Calculated properties

compound; symmetry; system; measured; theory; remark; result
KFeS2; C2/m; -; KFeS2 (phase not stated): ordered moment 2.43 μB (single crystal, for Fe, 4.2 K, neutron diffraction); r2SCAN; -; "largest atomic moment 3.24 μB; magnetisation 0.00 T; lead of parallel spins over the best other order -560 meV per magnetic atom"
Ba3Au2Al2O5; I213; temperature: 300, mass of: Au, mass: 35.5; -; Boltzmann equation in r2SCAN, with Au's mass set to 35.5; -; "share of the lattice thermal conductivity that is tunnelling between modes at 300 K by the Boltzmann equation in r2SCAN, with one element's mass changed 16.00 %; share of the heat-carrying phonons' scattering that is by four-phonon collisions at 300 K by the Boltzmann equation in r2SCAN, with one element's mass changed 5.0 %; free path beyond which half of the heat is carried at 300 K by the Boltzmann equation in r2SCAN, with one element's mass changed 29.6 nm; lattice thermal conductivity along a at 300 K by the Boltzmann equation in r2SCAN, with one element's mass changed 1.66 W/(m K); lattice thermal conductivity along b at 300 K by the Boltzmann equation in r2SCAN, with one element's mass changed 1.66 W/(m K); lattice thermal conductivity along c at 300 K by the Boltzmann equation in r2SCAN, with one element's mass changed 1.66 W/(m K)"
orthorhombic Li₂Zn₂InGa₅As₈; No. 25; -; -; r2SCAN+rVV10; -; "density 5.24 g/cm³; energy above competing phases 24 meV/atom; cohesive energy 3.18 eV/atom"
Mg4NiO5; R-3m; temperature: 300; -; Boltzmann equation in r2SCAN+U; -; mean width of the phonons, as a share of their frequency, at 300 K by the Boltzmann equation in r2SCAN+U 0.90 %
hexagonal MgNi₃Rh₃P₄; No. 187; -; -; r2SCAN; -; bulk modulus 203 GPa
NiP2; Pnnm; -; -; r2SCAN; -; "shear modulus 102 GPa; Young's modulus 251 GPa"
rhombohedral MoB₄; No. 166; (10-11) slab; -; r2SCAN+rVV10; -; surface energy 2.7 J/m2
beta-cristobalite SiO₂; No. 122; -; "SiO2 (P42/mnm): optical gap 8.75 eV (single crystal, 290 K, optical absorption threshold); SiO2 (hexagonal): density 2650 kg/m³ (298 K)"; HSE06; -; "theoretical least direct gap 7.59 eV; density 2.16 g/cm³; energy above competing phases -376 meV/atom"
monoclinic Ti₂O₃F₂; No. 15; -; -; PBE0; -; "theoretical least direct gap 5.24 eV; density 3.90 g/cm³; energy above competing phases 32 meV/atom"
tetragonal Cu₂SiO₄; No. 141; -; -; r2SCAN+U; -; "largest atomic moment 0.71 μB; magnetisation 0.00 T; lead of parallel spins over the best other order -7 meV per magnetic atom"
orthorhombic Sc₆Au₅; No. 71; (001) slab; -; r2SCAN; -; work function 3.0 eV
rhombohedral K₄Cd₄W₃MoTe₈Cl₁₂; No. 146; -; -; r2SCAN+rVV10; -; net magnetic moment 0.0 μB/atom
hexagonal InAlS₃; No. 169; -; -; r2SCAN; -; formation energy -1.0 eV/atom
Be2PF; R-3m; element: P; -; an NMR calculation (GIPAW in r2SCAN-L, calibrated on measured shifts); -; shift of ³¹P -436 ppm
monoclinic Ba₃Tb₄O₉; No. 4; -; -; r2SCAN; -; volume 17 Å³/atom
rock-salt PbSe; No. 225; (110) slab; -; r2SCAN+rVV10; -; surface energy 0.5 J/m2
Hf4TaReTe4; Cmmm; -; -; r2SCAN+rVV10; -; bulk modulus 63 GPa
monoclinic Hf₂Te; No. 12; -; -; r2SCAN; -; "density 11.15 g/cm³; energy above competing phases 18 meV/atom; cohesive energy 5.56 eV/atom; states at Fermi level 0.59 per eV per atom"
monoclinic MgIn₂P₁₂N₂₂; No. 6; -; -; HSE06; -; "density 3.20 g/cm³; energy above competing phases 34 meV/atom"
CsHgGaSe3; C2/c; -; -; r2SCAN+rVV10; -; net magnetic moment 0.0 μB/atom
rhombohedral Bi₂Po₅; No. 166; (0001) slab; -; r2SCAN+D4; -; surface energy 0.2 J/m2
RbTaO3; Fd-3m; -; -; r2SCAN; without LO-TO splitting; highest zone-center phonon frequency 861 cm-1
orthorhombic BaLu₂O₄; No. 62; -; -; TASK; -; theoretical band gap 4.5 eV
cubic VMnFeSi; No. 216; -; -; r2SCAN; -; "shear modulus 174 GPa; Young's modulus 431 GPa"